Computed values

MgZnS2 (Pna21) / HSE / lattice thermal conductivity in its best direction at 300 K by the Boltzmann equation in HSE06 13.43 W/(m K)
Zr2CoCuSn2 (P-4m2), temperature: 300 / HSE / lattice thermal conductivity in its best direction at 300 K by the Boltzmann equation in HSE06 13.34 W/(m K) / mean lattice thermal conductivity with one isotope of each element at 300 K by the Boltzmann equation in HSE06 13.03 W/(m K) / share of the heat-carrying phonons' scattering that is by four-phonon collisions at 300 K by the Boltzmann equation in HSE06 3.4 % / free path beyond which half of the heat is carried at 300 K by the Boltzmann equation in HSE06 41.9 nm / lattice thermal conductivity along a at 300 K by the Boltzmann equation in HSE06 13.34 W/(m K) / lattice thermal conductivity along b at 300 K by the Boltzmann equation in HSE06 13.34 W/(m K)
KCaCrO4F (P21/c), temperature: 300 / HSE / lattice thermal conductivity in its best direction at 300 K by the Boltzmann equation in HSE06 1.00 W/(m K) / mean lattice thermal conductivity with one isotope of each element at 300 K by the Boltzmann equation in HSE06 0.84 W/(m K) / share of the heat-carrying phonons' scattering that is by four-phonon collisions at 300 K by the Boltzmann equation in HSE06 31.0 % / free path beyond which half of the heat is carried at 300 K by the Boltzmann equation in HSE06 6.2 nm / lattice thermal conductivity along a at 300 K by the Boltzmann equation in HSE06 0.67 W/(m K) / lattice thermal conductivity along b at 300 K by the Boltzmann equation in HSE06 0.87 W/(m K)
Be4TeO7 (F-43m), temperature: 300 / HSE / lattice thermal conductivity in its best direction at 300 K by the Boltzmann equation in HSE06 73.17 W/(m K) / mean lattice thermal conductivity with one isotope of each element at 300 K by the Boltzmann equation in HSE06 78.04 W/(m K) / share of the heat-carrying phonons' scattering that is by four-phonon collisions at 300 K by the Boltzmann equation in HSE06 3.0 % / free path beyond which half of the heat is carried at 300 K by the Boltzmann equation in HSE06 174.8 nm / lattice thermal conductivity along a at 300 K by the Boltzmann equation in HSE06 73.17 W/(m K) / lattice thermal conductivity along b at 300 K by the Boltzmann equation in HSE06 73.17 W/(m K)
HfZrO4 (I-4m2), temperature: 300 / HSE / lattice thermal conductivity in its best direction at 300 K by the Boltzmann equation in HSE06 15.79 W/(m K) / mean lattice thermal conductivity with one isotope of each element at 300 K by the Boltzmann equation in HSE06 12.46 W/(m K) / share of the heat-carrying phonons' scattering that is by four-phonon collisions at 300 K by the Boltzmann equation in HSE06 9.9 % / free path beyond which half of the heat is carried at 300 K by the Boltzmann equation in HSE06 39.3 nm / lattice thermal conductivity along a at 300 K by the Boltzmann equation in HSE06 15.79 W/(m K) / lattice thermal conductivity along b at 300 K by the Boltzmann equation in HSE06 15.79 W/(m K)
AuSbS2 (P21/c) / HSE / lattice thermal conductivity in its best direction at 300 K by the Boltzmann equation in HSE06 1.11 W/(m K)
LiCu2VSe4 (P-42m), temperature: 300 / HSE / lattice thermal conductivity in its best direction at 300 K by the Boltzmann equation in HSE06 5.80 W/(m K) / mean lattice thermal conductivity with one isotope of each element at 300 K by the Boltzmann equation in HSE06 4.98 W/(m K) / share of the heat-carrying phonons' scattering that is by four-phonon collisions at 300 K by the Boltzmann equation in HSE06 20.2 % / free path beyond which half of the heat is carried at 300 K by the Boltzmann equation in HSE06 82.5 nm / lattice thermal conductivity along a at 300 K by the Boltzmann equation in HSE06 5.80 W/(m K) / lattice thermal conductivity along b at 300 K by the Boltzmann equation in HSE06 5.80 W/(m K)
BaMgPdPtO6 (P-31m), temperature: 300 / HSE / lattice thermal conductivity in its best direction at 300 K by the Boltzmann equation in HSE06 15.67 W/(m K) / mean lattice thermal conductivity with one isotope of each element at 300 K by the Boltzmann equation in HSE06 11.77 W/(m K) / share of the heat-carrying phonons' scattering that is by four-phonon collisions at 300 K by the Boltzmann equation in HSE06 4.0 % / free path beyond which half of the heat is carried at 300 K by the Boltzmann equation in HSE06 26.9 nm / lattice thermal conductivity along a at 300 K by the Boltzmann equation in HSE06 15.67 W/(m K) / lattice thermal conductivity along b at 300 K by the Boltzmann equation in HSE06 15.67 W/(m K)
SnGeSi2 (Pna21) / HSE / lattice thermal conductivity in its best direction at 300 K by the Boltzmann equation in HSE06 28.87 W/(m K) / rise in the lattice thermal conductivity in HSE06 at 300 K with one isotope of each element 9.5 %
MgMn2Se2S (P3m1), temperature: 300 / HSE (remark: without scattering by spins) / lattice thermal conductivity in its best direction at 300 K by the Boltzmann equation in HSE06 9.75 W/(m K) / mean lattice thermal conductivity with one isotope of each element at 300 K by the Boltzmann equation in HSE06 8.62 W/(m K) / lattice thermal conductivity along a at 300 K by the Boltzmann equation in HSE06 9.75 W/(m K) / lattice thermal conductivity along b at 300 K by the Boltzmann equation in HSE06 9.75 W/(m K) / lattice thermal conductivity along c at 300 K by the Boltzmann equation in HSE06 5.82 W/(m K)
Y2WN4 (Pnma), temperature: 300 / HSE / lattice thermal conductivity in its best direction at 300 K by the Boltzmann equation in HSE06 9.56 W/(m K) / mean lattice thermal conductivity with one isotope of each element at 300 K by the Boltzmann equation in HSE06 7.82 W/(m K) / share of the heat-carrying phonons' scattering that is by four-phonon collisions at 300 K by the Boltzmann equation in HSE06 3.3 % / free path beyond which half of the heat is carried at 300 K by the Boltzmann equation in HSE06 72.3 nm / lattice thermal conductivity along a at 300 K by the Boltzmann equation in HSE06 5.13 W/(m K) / lattice thermal conductivity along b at 300 K by the Boltzmann equation in HSE06 8.61 W/(m K)
ZnO (F-43m), temperature: 300, grain: 1000 / HSE / lattice thermal conductivity in its best direction at 300 K by the Boltzmann equation in HSE06 59.81 W/(m K) / mean lattice thermal conductivity with one isotope of each element at 300 K by the Boltzmann equation in HSE06 67.14 W/(m K) / share of the heat-carrying phonons' scattering that is by four-phonon collisions at 300 K by the Boltzmann equation in HSE06 11.3 % / free path beyond which half of the heat is carried at 300 K by the Boltzmann equation in HSE06 153.1 nm / lattice thermal conductivity along a at 300 K by the Boltzmann equation in HSE06 59.81 W/(m K) / lattice thermal conductivity along b at 300 K by the Boltzmann equation in HSE06 59.81 W/(m K) [measured: ZnO (wurtzite, P63mc): thermal conductivity 60 W/(m K) (in the basal plane)]
beta-GaAlO3 / HSE / lattice thermal conductivity in its best direction at 300 K by the Boltzmann equation in HSE06 35.21 W/(m K)
NdCr(BO3)2 (R-3), temperature: 300 / HSE (remark: without scattering by spins) / lattice thermal conductivity in its best direction at 300 K by the Boltzmann equation in HSE06 6.60 W/(m K) / mean lattice thermal conductivity with one isotope of each element at 300 K by the Boltzmann equation in HSE06 6.19 W/(m K) / lattice thermal conductivity along a at 300 K by the Boltzmann equation in HSE06 6.60 W/(m K) / lattice thermal conductivity along b at 300 K by the Boltzmann equation in HSE06 6.60 W/(m K) / lattice thermal conductivity along c at 300 K by the Boltzmann equation in HSE06 5.06 W/(m K)
spinel MgRh2O4 (Fd-3m), temperature: 300 / HSE / lattice thermal conductivity in its best direction at 300 K by the Boltzmann equation in HSE06 69.92 W/(m K) / mean lattice thermal conductivity with one isotope of each element at 300 K by the Boltzmann equation in HSE06 70.26 W/(m K) / share of the heat-carrying phonons' scattering that is by four-phonon collisions at 300 K by the Boltzmann equation in HSE06 2.5 % / free path beyond which half of the heat is carried at 300 K by the Boltzmann equation in HSE06 246.6 nm / lattice thermal conductivity along a at 300 K by the Boltzmann equation in HSE06 69.92 W/(m K) / lattice thermal conductivity along b at 300 K by the Boltzmann equation in HSE06 69.92 W/(m K)
BaGeAs2 (I-42d), temperature: 300 / HSE06+D3 (remark: k-mesh untested) / lattice thermal conductivity in its best direction at 300 K by the Boltzmann equation in HSE06 1.04 W/(m K) / mean lattice thermal conductivity with one isotope of each element at 300 K by the Boltzmann equation in HSE06 0.91 W/(m K) / lattice thermal conductivity along a at 300 K by the Boltzmann equation in HSE06 1.04 W/(m K) / lattice thermal conductivity along b at 300 K by the Boltzmann equation in HSE06 1.04 W/(m K) / lattice thermal conductivity along c at 300 K by the Boltzmann equation in HSE06 0.62 W/(m K)
2H delafossite CuCrO2, temperature: 300 / HSE (remark: without scattering by spins) / lattice thermal conductivity in its best direction at 300 K by the Boltzmann equation in HSE06 92.93 W/(m K) / mean lattice thermal conductivity with one isotope of each element at 300 K by the Boltzmann equation in HSE06 80.27 W/(m K) / lattice thermal conductivity along a at 300 K by the Boltzmann equation in HSE06 70.90 W/(m K) / lattice thermal conductivity along b at 300 K by the Boltzmann equation in HSE06 70.90 W/(m K) / lattice thermal conductivity along c at 300 K by the Boltzmann equation in HSE06 92.93 W/(m K) [measured: CuCrO2 (R-3m): thermal conductivity 5.5 W/(m K) (polycrystal, 300 K)]
CaNiCo2O6 (P63/m) / HSE / lattice thermal conductivity in its best direction at 300 K by the Boltzmann equation in HSE06 56.72 W/(m K)
TiGeO4 (P2/c), temperature: 300 / HSE / lattice thermal conductivity in its best direction at 300 K by the Boltzmann equation in HSE06 12.40 W/(m K) / mean lattice thermal conductivity with one isotope of each element at 300 K by the Boltzmann equation in HSE06 10.18 W/(m K) / share of the heat-carrying phonons' scattering that is by four-phonon collisions at 300 K by the Boltzmann equation in HSE06 4.7 % / free path beyond which half of the heat is carried at 300 K by the Boltzmann equation in HSE06 31.8 nm / lattice thermal conductivity along a at 300 K by the Boltzmann equation in HSE06 9.88 W/(m K) / lattice thermal conductivity along b at 300 K by the Boltzmann equation in HSE06 7.98 W/(m K)
Mg3BeS4 (P-43m), temperature: 300 / HSE / lattice thermal conductivity in its best direction at 300 K by the Boltzmann equation in HSE06 25.07 W/(m K) / mean lattice thermal conductivity with one isotope of each element at 300 K by the Boltzmann equation in HSE06 26.15 W/(m K) / share of the heat-carrying phonons' scattering that is by four-phonon collisions at 300 K by the Boltzmann equation in HSE06 7.5 % / free path beyond which half of the heat is carried at 300 K by the Boltzmann equation in HSE06 76.8 nm / lattice thermal conductivity along a at 300 K by the Boltzmann equation in HSE06 25.07 W/(m K) / lattice thermal conductivity along b at 300 K by the Boltzmann equation in HSE06 25.07 W/(m K)
CsTlTi4V6O24 (R-3), temperature: 300 / HSE / lattice thermal conductivity in its best direction at 300 K by the Boltzmann equation in HSE06 1.50 W/(m K) / mean lattice thermal conductivity with one isotope of each element at 300 K by the Boltzmann equation in HSE06 1.48 W/(m K) / share of the heat-carrying phonons' scattering that is by four-phonon collisions at 300 K by the Boltzmann equation in HSE06 17.9 % / free path beyond which half of the heat is carried at 300 K by the Boltzmann equation in HSE06 1.5 nm / lattice thermal conductivity along a at 300 K by the Boltzmann equation in HSE06 1.47 W/(m K) / lattice thermal conductivity along b at 300 K by the Boltzmann equation in HSE06 1.47 W/(m K)
LiCu2TaS4 (P-42m), temperature: 300 / HSE / lattice thermal conductivity in its best direction at 300 K by the Boltzmann equation in HSE06 5.34 W/(m K) / mean lattice thermal conductivity with one isotope of each element at 300 K by the Boltzmann equation in HSE06 4.21 W/(m K) / share of the heat-carrying phonons' scattering that is by four-phonon collisions at 300 K by the Boltzmann equation in HSE06 13.8 % / free path beyond which half of the heat is carried at 300 K by the Boltzmann equation in HSE06 91.5 nm / lattice thermal conductivity along a at 300 K by the Boltzmann equation in HSE06 5.34 W/(m K) / lattice thermal conductivity along b at 300 K by the Boltzmann equation in HSE06 5.34 W/(m K)
YCuO2 (Pnnm), temperature: 300 / HSE / lattice thermal conductivity in its best direction at 300 K by the Boltzmann equation in HSE06 6.41 W/(m K) / mean lattice thermal conductivity with one isotope of each element at 300 K by the Boltzmann equation in HSE06 5.79 W/(m K) / share of the heat-carrying phonons' scattering that is by four-phonon collisions at 300 K by the Boltzmann equation in HSE06 10.7 % / free path beyond which half of the heat is carried at 300 K by the Boltzmann equation in HSE06 7.6 nm / lattice thermal conductivity along a at 300 K by the Boltzmann equation in HSE06 4.92 W/(m K) / lattice thermal conductivity along b at 300 K by the Boltzmann equation in HSE06 5.93 W/(m K)
LiCo4GaO8 (R-3m) / HSE / lattice thermal conductivity in its best direction at 300 K by the Boltzmann equation in HSE06 62.57 W/(m K)